Calculated properties

Crystal & Symmetry & Method & Result & observed \\
\hline
CsKCdBr$_4$ & P2$_1$/m & r2SCAN+rVV10 & electron effective mass for density of states calculations 0.44 m_e; 300 K effective density of conduction-band states N$_C$ 7.3e+18 cm^-3; E$_{CB2}$ − E$_{CB1}$ 0.92 eV; hole effective mass m$_p$* 1.2 m_e; hole density-of-states effective mass 3.6 m_e; valence band effective density of states N$_v$ at 300 K 1.7e+20 cm^-3 & - \\
Sr$_2$FeHfO$_6$ & C2/m & r2SCAN+U & volume scaling exponent of the magnetic moment 0.33; bulk modulus −V(∂P/∂V) 161 GPa & - \\
RbEuPS$_4$ & P2$_1$/m & r2SCAN+rVV10 & Rb-site V$_{zz}$ 2.76 ×10²¹ V/m²; (V$_{xx}$ − V$_{yy}$)/V$_{zz}$ at the Rb site 0.92; Rb quadrupolar coupling constant C$_Q$ (absolute value) 8.92 MHz; highest NQR transition frequency for Rb 5.04 MHz; Eu-site V$_{zz}$ -9.02 ×10²¹ V/m²; (V$_{xx}$ − V$_{yy}$)/V$_{zz}$ at the Eu site 0.41 & - \\
K$_2$ZnSnTe$_4$ & I$\bar{4}$2m & r2SCAN+rVV10 & electron effective mass for density of states calculations 0.31 m_e; 300 K effective density of conduction-band states N$_C$ 4.3e+18 cm^-3; E$_{CB2}$ − E$_{CB1}$ 2.41 eV; hole effective mass m$_p$* 0.68 m_e; hole density-of-states effective mass 1.9 m_e; valence band effective density of states N$_v$ at 300 K 6.8e+19 cm^-3 & - \\
CdTiO3 & Pnma & r2SCAN & volume 11.0 Å^3/atom & CdTiO3 (Pna21): volume = 11.03 Å³/atom (diffraction) \\
Mg$_2$CoSn & P6$_3$/mmc & r2SCAN & density of states at the Fermi level with spin-orbit coupling 0.46 per eV per atom & - \\
Y(CO$_3$)(OH) & P2$_1$2$_1$2$_1$ & r2SCAN & formation enthalpy -2.34 eV/atom & - \\
CoNi$_3$ & I4/mmm & r2SCAN & absorption cross section per unit volume of a small sphere in water from 400 to 700 nm 12 μm²/μm³; absorption cross section per unit volume of a small sphere in water from 700 to 1350 nm 3.8 μm²/μm³ & - \\
YCu$_3$Rh$_4$O$_{12}$ & Im$\bar{3}$ & r2SCAN+U & formation enthalpy -1.31 eV/atom & - \\
CeY$_2$UO$_8$ & Pmmm & r2SCAN & electron effective mass for density of states calculations 7.2 m_e; 300 K effective density of conduction-band states N$_C$ 4.9e+20 cm^-3; E$_{CB2}$ − E$_{CB1}$ 0.04 eV; hole effective mass m$_p$* 1.0 m_e; hole density-of-states effective mass 1.2 m_e; valence band effective density of states N$_v$ at 300 K 3.3e+19 cm^-3 & - \\
MgRu$_6$As$_4$ & P$\bar{6}$m2 & r2SCAN & imaginary dielectric function ε$_2$ (interband only) at 0.5 eV 48; imaginary dielectric function ε$_2$ (interband only) at 0.75 eV 48; imaginary dielectric function ε$_2$ (interband only) at 1 eV 38; imaginary dielectric function ε$_2$ (interband only) at 1.25 eV 35; imaginary dielectric function ε$_2$ (interband only) at 1.5 eV 29; imaginary dielectric function ε$_2$ (interband only) at 2 eV 21 & - \\
Ag$_3$TcCl$_8$ & C222 & r2SCAN+rVV10 & Ag-4d N(E$_F$) per eV per Ag atom 0.77; Tc-4d N(E$_F$) per eV per Tc atom 0.28; Cl-3p N(E$_F$) per eV per Cl atom 0.38 & - \\
NbPdCu$_4$ & F$\bar{4}$3m & r2SCAN & closest Cu–Cu contact distance 2.39 Å; Nb–Cu nearest-neighbor distance 2.80 Å; Pd–Cu nearest-neighbor distance 2.80 Å & - \\
Ca$_2$Zn$_6$In & P$\bar{3}$m1 & r2SCAN & K$_0$ 58 GPa & - \\
HgInGaTe4 & I-4 & r2SCAN+rVV10 & energy above the convex hull 0.0 meV/atom; energy of cohesion 2.71 eV/atom; density 6.39 g/cc; formation energy with SOC -0.367 eV/atom & - \\
RbTlSrCl6 & P-31c & HSE06 & computed E$_{gap}$ 3.91 eV & - \\
TlNpO3 & P4/mbm & r2SCAN+U & magnitude of the Np spin magnetic moment with spin-orbit coupling 1.63 μ_B & - \\
Sr$_3$CaN$_2$ & C2/m & r2SCAN+rVV10 & N 2p orbital occupancy per atom 4.9; occupied N 2p band centre relative to E$_F$ -1.88 eV & - \\
Cs2AgNp3S8 & P1 & r2SCAN+rVV10 & opposite-spin valence band edge below the VBM 0.23 eV; spin splitting between the conduction band edges 1.02 eV & - \\
LaAlGe & I4$_1$md & r2SCAN & single-crystal elastic constant C11 117 GPa; single-crystal elastic constant C12 45.9 GPa; single-crystal elastic constant C13 48.7 GPa; single-crystal elastic constant C33 174 GPa; single-crystal elastic constant C44 58.8 GPa; single-crystal elastic constant C66 68.5 GPa & - \\
CuMgRhO$_4$ & Imma & r2SCAN+U & formation enthalpy -1.48 eV/atom & - \\
LaBiRu2O7 & Imma & r2SCAN & shear modulus G 82.2 GPa; Young's modulus E 216 GPa; transverse contraction ratio 0.31; density 7.80 g/cc; bulk modulus −V(∂P/∂V) 190 GPa; elastic anisotropy (universal index) 0.05 & - \\
Na$_3$Li$_3$HgCl$_8$ & R$\bar{3}$m & r2SCAN & m$_n$* parallel to the (001) plane 0.55 m_e; effective electron mass in the c direction 0.74 m_e & - \\
In4GeS4 & Pa-3 & r2SCAN & average Bader volume of In 20.9 Å3; average Bader volume of Ge 28.1 Å3; average Bader volume of S 30.3 Å3 & - \\
V$_2$Ni$_9$Zn & P4/mmm & r2SCAN & bare intraband plasma frequency ħω_p 2.06 eV; smallest principal value of unscreened ħω_p 1.89 eV; first (lowest) plasmon energy 12.12 eV; −Re(ε)/Im(ε) at a wavelength of 633 nm 0.24; solar absorptivity of the opaque material 31 %; visible light transmittance of a 10 nm film 10 % & - \\
Rb$_4$NaMn$_3$Br$_{12}$ & Im$\bar{3}$m & HSE06 & magnitude of the largest Mn magnetic moment within atomic spheres 4.37 μ_B & - \\
SrInAsO & P6$_3$mc & r2SCAN & splitting of the top two valence bands 0.00 eV & - \\
EuP6N12H4 & Fmm2 & r2SCAN & formation enthalpy -0.67 eV/atom & - \\
Rb$_2$Ni$_2$PuS$_4$ & C2/m & r2SCAN & net magnetization 0.22 μB/atom & - \\
TlSnVI6 & P312 & r2SCAN+U+rVV10 & m$_e$* 4.40 m_e & - \\
TiIrPdCu & F-43m & r2SCAN & imaginary dielectric function ε$_2$ (interband only) at 3 eV 22; imaginary dielectric function ε$_2$ (interband only) at 5 eV 8.4 & - \\
Au$_4$Ga$_2$Sn$_5$ & C2/m & r2SCAN & single-crystal elastic constant C46 -11.4 GPa & - \\